Simulation summary

According to HSE03, Tl2TeCl4Br2 in I4/mmm has a computed direct gap Eg,dir of 3.062 eV. According to PET-OMat-S (machine-learned potential), Zr2TaMoGe2 in Pmc21 (remark: without LO-TO splitting) has a highest phonon wavenumber at q = 0 (without LO–TO splitting) of 274 cm-1. According to PBEsol, Ga2Co4MnV in R-3m (+3% biaxial strain in (0001), no Poisson relaxation) has a magnetization M of 0.76 μB per atom. At the TM level, ZrIrSi in P-62m shows a density of states N(E) averaged over approximately EF ± 0.2 eV of 0.478 states/eV per atom. According to r²SCAN, Ta4ReWTiMn in Pmm2 has an E_f of -0.15 eV atom⁻¹. At the r2SCAN+D3(BJ) level, C24H15F6O8PTe8 in P-1 (remark: doubtful: the cell is unstable against strain in DFT) shows a Voigt–Reuss–Hill shear modulus of 5.84 GPa, a Hill-averaged Young's modulus of 15.59 GPa and a VRH Poisson's ratio of 0.335. At the r2SCAN-L level, Ga3InAsSb3 in P3m1 shows an atomic volume of 29.1 Å^3/atom. According to r²SCAN, Co5W in Cmmm (fixed MnCo5 cell) has a density of states N(E) averaged over approximately EF ± 0.2 eV of 0.799 states/eV per atom, a spin polarization near EF of -57.14 % and a largest atomic spin magnetic moment of 1.527 Bohr magnetons. According to LDA, GaBi4Se7 in P-3m1 has a density of states N(E) averaged over approximately EF ± 0.4 eV of 0.237 states/eV per atom. At the r²SCAN level, GaScBr6 in Fm-3m shows an atomic volume of 34.7 Å^3/atom. According to r2SCAN+rVV10, CaPb2B6O12 in R-3 ((0001) in-plane biaxial strain of -1.5%) has an atomic volume of 11.4 Å^3/atom. According to HSE06, Al2CoCu2Nb in Pmma (+1% uniaxial strain parallel to [010]) has a density of states N(E) averaged over approximately EF ± 0.4 eV of 0.376 states/eV per atom, a ΔE vs. the undeformed cell of 0.462 meV/atom and a uniaxial normal stress (compression negative) of 0.773 GPa. According to SCAN, Sc3As2Se in P-3m1 has a density of states N(E) averaged over approximately EF ± 0.2 eV of 0.281 states/eV per atom. At the HSE06 level, Ti6CO2 in P-31m shows an E_f of -1.50 eV atom⁻¹. In the lab, Sr2NiWO6 (I4/m) shows a volume of 12.22 Å³/atom (diffraction). According to r²SCAN, Sr2NiWO6 in I4/m has an atomic volume of 12.3 Å^3/atom. At the EAM (force field) level, NiPtCo2 in Amm2 shows a lowest zone-center optical phonon frequency (negative if imaginary) of 74.80 cm-1. At the r²SCAN level, InTi2N in R3m ((11-20) in-plane biaxial strain of -1.5%) shows an atomic volume of 14.1 Å^3/atom. At the MACE-MPA-0 (machine-learned potential) level, Cu5Si in P-62m (remark: without LO-TO splitting) shows a highest phonon wavenumber at q = 0 (without LO–TO splitting) of 278 cm-1. As measured, WMgO4 (P2/c) has a band gap of 4.06 eV (wolframite, monoclinic). At the LDA level, wolframite-type WMgO4 shows a computed electronic band gap of 3.36 eV. According to r²SCAN, Cd3HgS4 in R3m (+2% biaxial strain in the (11-20) plane) has a lattice parameter c of 41.63 Å, a D_calc of 5.291 g/cc, a ⟨dNN⟩ of 2.565 Å, a shortest bond length from Hg to its first coordination sphere of 2.576 Å, a maximum distance from Hg to its first-shell neighbors of 2.587 Å and an out-of-plane strain normal to (11-20) of -2.014 %. At the HSE03 level, Ta4SrO11 in P6_322 shows a computed direct gap Eg,dir of 4.921 eV. At the r²SCAN level, TlNO2 in P3_121 ((0001) in-plane biaxial strain of +1.2%) shows a ΔE vs. the undeformed cell of 0.266 meV/atom and a mean in-plane stress σ∥ (positive = tensile) of 0.513 GPa. At the PET-OMAD-S+D3(BJ) (machine-learned potential) level, Sc3Y5As2P6 in R-3m shows an E_f of -1.63 eV atom⁻¹. At the PBEsol+SOC level, AgTi in Pm-3m (fixed TiRu cell) (remark: doubtful) shows a magnetization M of 0.37 μB per atom.